Computed values

Task: estimate the LDA result for Ga3N2As (I-4m2).
Answer: density of states within about 0.2 eV of the Fermi level 0.087 states/eV per atom

Task: estimate the r²SCAN result for rock-salt SnS (Fm-3m).
Answer: volume 24.5 Å³ per atom
Experimentally, it has a volume of 24.39 Å³/atom (diffraction).

Q: What does PBE give for GdScTe2 (R-3m) (-0.8% [1-100] uniaxial strain)?
A: The theoretical band gap is 0.00 eV.

Task: estimate the LDA result for β-cobalt.
Answer: elastic constant C12 226.2 GPa, elastic constant C44 184.5 GPa, largest spin moment on one atom 1.483 μB, Poisson's ratio (Hill average) 0.299, longitudinal speed of sound in a polycrystal 6.761 km/s and transverse speed of sound in a polycrystal 3.622 km/s
When Co (Fm-3m) is measured, the C12 is 160 GPa (298 K), the C44 is 92 GPa (298 K) and the Poisson's ratio is 0.337 (β (fcc), 298 K). When Co (P63/mmc) is measured, the transverse speed of sound is 3.1 km/s (293 K). When Co (cubic close-packed (fcc), nanocrystalline, Fm-3m) is measured, the ordered moment is 1.8 μB (film, 21.6 nm, for Co, 300 K, SQUID magnetometry). When Co (hcp, P63/mmc) is measured, the longitudinal speed of sound is 5798 m/s (polycrystal).

Q: What does WC give for Sr2TiSnO6 (P4/mmm) (P = 2 GPa)?
A: The volume is 12.6 Å³ per atom.

Q: What does LDA give for In3GaTe3Se (Immm) (+2.4% uniaxial strain along [100])?
A: The density of states within about 0.2 eV of the Fermi level is 0.423 states/eV per atom.

Task: estimate the SevenNet-l3i5 (machine-learned potential) result for a two-dimensional crystal of copper monoselenide (fixed FeSe cell) (remark: without LO-TO splitting).
Answer: highest zone-center phonon frequency 254 cm⁻¹

Task: estimate the r²SCAN result for dhcp Al (P63/mmc) (+3% biaxial strain in the (0001) plane) (remark: without LO-TO splitting).
Answer: highest zone-center phonon frequency 355 cm⁻¹

Task: estimate the r²SCAN+rVV10 result for Na5LiSe6 (P-62m).
Answer: density of states within about 0.4 eV of the Fermi level 0.179 states/eV per atom

Task: estimate the optB88-vdW result for Ge2BiSb3Te8 (R3m) (biaxially strained by +0.75% in the (0001) plane).
Answer: energy relative to the unstrained cell 0.749 meV/atom and mean in-plane stress, positive in tension 0.478 GPa

Task: estimate the PBEsol result for zinc-blende aluminum nitride.
Answer: shear modulus (Hill average) 119.0 GPa, Young's modulus (Hill average) 298.3 GPa, elastic constant C11 287.5 GPa, elastic constant C12 158.6 GPa and elastic constant C44 179.3 GPa
Experimentally, AlN (P63mc) has a shear modulus of 128 GPa (isotropic average) and a Young's modulus of 330 GPa (substrate ceramic).

Task: estimate the LDA result for a two-dimensional crystal of molybdenum(IV) sulfide.
Answer: electron affinity 4.16 eV